DFT results

Li2AgBiBr6 (R3); r²SCAN; cell volume per atom: 27.6 Å3/atom
scheelite-type ErVO₄; GGA-PBEsol; cell volume per atom: 11.4 Å3/atom [expt.: ErVO4 (I41/amd): volume 13.17 Å³/atom (diffraction)]
In₃PAs₂ (Imm2, #44); GGA-PBEsol; cell volume per atom: 27.2 Å3/atom
rock-salt YSb; vdW-DF-C09; cell volume per atom: 28.7 Å3/atom [expt.: volume 29.28 Å³/atom (diffraction)]
La₄S₂TeSeH₄ (C2/m, #12), (010)-plane biaxial strain: -0.75%; r²SCAN; cell volume per atom: 19.6 Å3/atom
CuAuSn (P4/nmm, #129); LDA; cell volume per atom: 18.5 Å3/atom
BeZnS₂ (P-4m2, #115); r²SCAN; cell volume per atom: 16.9 Å3/atom
Zr₃N (P6₃22, #182); r²SCAN; cell volume per atom: 18.3 Å3/atom
Fe₂RuAl₃ (P4/mmm, #123); r²SCAN (remark: doubtful: it relaxed to a cell whose proportions differ from the given one's by over 8%); cell volume per atom: 12.8 Å3/atom
Cd₅SSe₃Te (R3m, #160); LDA; cell volume per atom: 27.3 Å3/atom
NaCl-type CdSe; PET-OMAD-S (machine-learned potential); cell volume per atom: 22.3 Å3/atom [expt.: CdSe (P63mc): volume 28.05 Å³/atom (diffraction)]
CaRhNiGe2 (I-4m2); r²SCAN; cell volume per atom: 17.1 Å3/atom
CsInO₂ (R-3m, #166); r²SCAN; cell volume per atom: 17.0 Å3/atom
SnSi₆C (Cm, #8); r²SCAN; cell volume per atom: 18.5 Å3/atom
AuAgIn₃Sn (Pmm2, #25), pressure: 4.5 GPa; PET-MAD-S 1.6 (machine-learned potential); cell volume per atom: 22.7 Å3/atom
Ti₄Ir₃PtGe₄ (P-43m, #215); PET-OMAD-S (machine-learned potential); cell volume per atom: 17.1 Å3/atom
RuRh (Pmma, #51); optB88-vdW; cell volume per atom: 13.9 Å3/atom
COS (R3m, #160), pressure: 4.5 GPa; HSE06+D3; cell volume per atom: 16.4 Å3/atom
SrAl₂S₂Se₂ (Cccm, #66); SG4; cell volume per atom: 24.4 Å3/atom
CsTlInNbTe₄ (I222, #23); GGA-PBEsol; cell volume per atom: 37.2 Å3/atom
MnZnSi (I4/mmm, #139); PET-OMat-S (machine-learned potential); cell volume per atom: 13.8 Å3/atom
Hf₂ZrVN₄ (P4mm, #99); HSE (remark: not the ground state; doubtful); cell volume per atom: 11.3 Å3/atom
B1 BaO, pressure: 2 GPa; r²SCAN; cell volume per atom: 20.8 Å3/atom
LuScV₂O₈ (I-4, #82); PET-OMat-S (machine-learned potential); cell volume per atom: 11.2 Å3/atom